First-principles data

PBEsol predicts that the (100) NbCoO₄ surface [#12] (5.8 Å film) has a γ_surf of 0.98 J m⁻².

PBEsol gives neutral Cd_Mg (next to 5 S and 1 Se) in Cd₃Mg₃S₄Se₂ [#8] (36-atom cell) a calculated widest gap in the density of states around EF of 0.436 eV and a calculated occupied-unoccupied gap of 0.436 eV.

PBEsol gives the (010) ordered In₀.₂₅Al₀.₇₅N surface [#8] (4.8 Å film) a valence band maximum below the vacuum level of 5.30 eV.

SCAN gives neutral V_Ge (6-fold site) in cubic spinel germanium nitride (28-atom cell) a calculated occupied-unoccupied gap of 0.000 eV.

PBEsol predicts that TiSSe [#156] (remark: doubtful: it includes the strain energy of another functional's geometry) has a formation enthalpy of -1.26 eV atom⁻¹.

PBE gives neutral V_N in AlZr₂N [#194] (32-atom cell, from the pure elements) a defect formation enthalpy ΔHf of 4.40 eV.

PBE+D3 gives calcite calcium carbonate a cell volume per atom of 12.5 Å^3/atom. In the lab, CaCO3 (R-3c) shows a volume of 12.27 Å³/atom (diffraction).

HSE06@PBE predicts that the (010) ordered GeS₀.₅Te₀.₅ surface [#8] (8.1 Å film) has a calculated Eg of 1.47 eV.

r2SCAN predicts that the (112̄0) MoTiN surface [#156] (4.5 Å film) has an average DOS within approximately ±0.2 eV of the Fermi level of 0.520 states/eV per atom.

r2SCAN+rVV10 gives neutral Siᵢ in ordered Sn₀.₁₂₅Si₀.₃₇₅Ge₀.₅ [#156] (32-atom cell) an average DOS within approximately ±0.4 eV of the Fermi level of 0.102 states/eV per atom.

PET-OMat-S (machine-learned potential) predicts that Ga_Zn (site 3 of 4) in zinc sulfide [#160] (1 in 16) has a substitution energy of 1.03 eV.

LDA predicts that the (112̄0) ordered LiCl₀.₆Br₀.₄ surface [#166] (3.6 Å film) has a γ_surf of 0.33 J m⁻².